Simulation summary

Within DFT-PBEsol, a 2D sheet of BaBi$_2$Te$_4$ (barium bismuth telluride) is found to have an electron affinity χ of 4.61 eV.
sodium hexafluoroantimonate (#225) was studied in DFT-PBEsol (remark: doubtful), where its directionally averaged hole effective mass (harmonic mean) equals 5.300 mₑ.
Within DFT-PBEsol, intermetallic Fe$_2$Ni$_5$ (#166) (+1.5% biaxial strain in the (11-20) plane) is found to have a computed energy gap of 0.00 eV.
tungsten diselenide (#194) (on the lattice of WS2) was studied in r2SCAN+rVV10, where its elastic stiffness c33 equals 153.1 GPa, its elastic stiffness c44 equals 44.19 GPa and its polycrystalline Poisson's ratio ν (Hill average) equals 0.234. In experiments on WSe2 (2H, P63/mmc), the C33 is 52.1 GPa (few layers, 300 K, Raman spectroscopy with linear chain analysis) and the C44 is 18.6 GPa (few layers, 300 K, Raman spectroscopy with linear chain analysis).